Simulation summary

anatase (TiO2) by r²SCAN (remark: doubtful: it includes the strain energy of another functional's geometry) → energy relative to the Pbcn structure -7.81 meV/atom
B2 TiOs [Pm-3m] by GGA-PBEsol (remark: doubtful) → mean Fermi velocity 6.857 10⁵ m/s
Cu [Fm-3m] by BLYP → volume 12.4 Å³/atom; vs experiment: volume = 11.81 Å³/atom (diffraction)
SnHfPb2O6 [P4/mmm, tetragonal], at 2.5 GPa by DFT-LDA → volume 13.3 Å³/atom
In4Cu3Co [P3m1, trigonal] by GGA-PBE → energy of formation 0.35 eV/atom
SnO2 [Pbcn, orthorhombic], on the lattice of TiO2 by GGA-PBE → lowest optical phonon at the zone centre (negative if imaginary) 65.24 cm⁻¹
pyrite-type MgTe2 [Pa-3, cubic], +3% biaxial strain in the (111) plane by GGA-PBEsol → volume 29.6 Å³/atom; vs experiment: unstrained MgTe2 (Pa-3): volume = 28.89 Å³/atom (diffraction)
NiPd2Ge2Si [P-4m2, tetragonal], -3.6% biaxial strain in the (001) plane by GGA-PBEsol → density of states within about 0.2 eV of the Fermi level 0.275 states/eV per atom, energy relative to the unstrained cell 30.32 meV/atom, mean in-plane stress, positive in tension -9.506 GPa
BaKI3 [P4/mbm, tetragonal] by PET-MAD-S 1.6 (machine-learned potential) → volume 54.3 Å³/atom
Hf5SiN8 [I-4, tetragonal], at 2 GPa by GGA-PBE → calculated band gap 1.81 eV
Ni2FeGe [P4/mmm, tetragonal] by GGA-PBEsol (remark: not the ground state) → volume 11.2 Å³/atom
Zn2SnMgO4 [P-42m, tetragonal], at 12 GPa by GGA-PBE → lattice constant a 4.734 Å, lattice constant c 4.558 Å, density 5.490 g/cm³, mean distance to the nearest neighbour 1.992 Å, shortest distance from O to its first shell of neighbours 1.953 Å, longest distance from O to its first shell of neighbours 2.198 Å
Ga4W [Immm, orthorhombic] by LDA (VWN) → calculated band gap 0.00 eV
ferruccite (NaBF4) by PBE+D3(BJ) (remark: doubtful) → hole mass (harmonic mean over directions) 6.203 m_e
PdSe2 [Pa-3, cubic] by PW91 → density of states within about 0.4 eV of the Fermi level 0.566 states/eV per atom
Pb2Co2RuMn [P-3m1, trigonal] by GGA-PBEsol → density of states within about 0.2 eV of the Fermi level 0.549 states/eV per atom, spin polarisation near the Fermi level 24.71 %, largest spin moment on one atom 3.409 μB
hexagonal InN by B3LYP → calculated band gap 1.12 eV; vs experiment: band gap = 0.7 eV (approximate)
Ni2CoMo [F-43m, cubic] by GGA-PBE → energy of formation 0.11 eV/atom
3R-MoSSe [R3m], +3% uniaxial strain along [11-20] by GFN1-xTB (tight binding) → energy relative to the unstrained cell 6.287 meV/atom, uniaxial stress, positive in tension 3.489 GPa
Hf2Ag [I4/mmm] by DFT-LDA (remark: doubtful) → lattice constant c 11.69 Å
V2ZrHfS8 [P2/m, monoclinic], spins alternating (001) planes by PBE+D3(BJ) → net moment 0.01 μB/atom
Al5CuNiPt2 [P3m1, trigonal], at 3 GPa by PW91 → density of states within about 0.2 eV of the Fermi level 0.484 states/eV per atom
Mg2Cu2SiGeO8 [Imm2], +2.4% biaxial strain in the (100) plane by GGA-PBEsol (remark: doubtful) → energy relative to the unstrained cell 10.75 meV/atom
double perovskite TiLa2MgO6, at 3 GPa by GGA-PBE → hole mass (harmonic mean over directions) 1.173 m_e